Ta5VSe4 in Cmmm
functional: rVV10
mean atomic volume: 20 Å³ per atom

hexagonal antiperovskite Ba3NSb
functional: DFT (PBEsol)
mean atomic volume: 32 Å³ per atom

ZrScInAl in I4/mmm
functional: PET-OMat-S (machine-learned potential)
mean atomic volume: 21 Å³ per atom

Nb2PtAl3 in Cmmm
functional: DFT (r2SCAN)
mean atomic volume: 16 Å³ per atom

HfAu2Zn in Fm-3m
functional: SCAN
mean atomic volume: 17 Å³ per atom

RhNi2Zn3 in P4/mmm
functional: MACE-MPA-0 (machine-learned potential)
mean atomic volume: 13 Å³ per atom

SiC3N4 in Pm
functional: DFT (r2SCAN)
mean atomic volume: 7 Å³ per atom

Hg2Be3S4Se in R3m
functional: DFT (PBEsol)
mean atomic volume: 19 Å³ per atom

Pb4Zn2S3Se3 in C2/m
functional: DFT (r2SCAN)
mean atomic volume: 26 Å³ per atom

Rb2LiYF6 in Fm-3m
functional: mBEEF
mean atomic volume: 16 Å³ per atom

Ag
functional: PET-MAD-S 1.6 (machine-learned potential)
mean atomic volume: 17 Å³ per atom
measured: volume 16.87 Å³/atom (diffraction)

WGe2 in I4/mmm
functional: DFT (PBEsol)
mean atomic volume: 15 Å³ per atom

La2PdCuGe2 in P-6m2
functional: SOGGA
mean atomic volume: 22 Å³ per atom

chalcopyrite AgInSe2
functional: DFT (r2SCAN)
mean atomic volume: 28 Å³ per atom
measured: volume 27.00 Å³/atom (diffraction)

LaNi2Si in Pmmn
functional: DFT (r2SCAN)
mean atomic volume: 17 Å³ per atom
measured: LaNi2Si (R-3m): volume 17.63 Å³/atom (293 K, diffraction)

Pb5Sn3 in R3m
functional: SevenNet-l3i5 (machine-learned potential)
mean atomic volume: 42 Å³ per atom

CsRbSrCaAs2 in Pmm2
functional: DFT (PBEsol)
mean atomic volume: 37 Å³ per atom

TiN
functional: MEAM (force field)
mean atomic volume: 10 Å³ per atom
measured: volume 9.51 Å³/atom (diffraction)

Fe2Co3 in I4/mmm
functional: EAM (force field)
mean atomic volume: 11 Å³ per atom

YNi2Al3 in P6/mmm
functional: DFT (PBEsol)
mean atomic volume: 15 Å³ per atom

BiSbTe3 in P2/m, at 1.5 GPa
functional: r²SCAN+D3(BJ)
mean atomic volume: 32 Å³ per atom

Mg2CdZnSe4 in R3m
functional: DFT (PBEsol)
mean atomic volume: 20 Å³ per atom

CaLa2Ga3 in P4/mmm
functional: DFT (r2SCAN)
mean atomic volume: 26 Å³ per atom

MgCN2 in R-3m
functional: OFR2
mean atomic volume: 11 Å³ per atom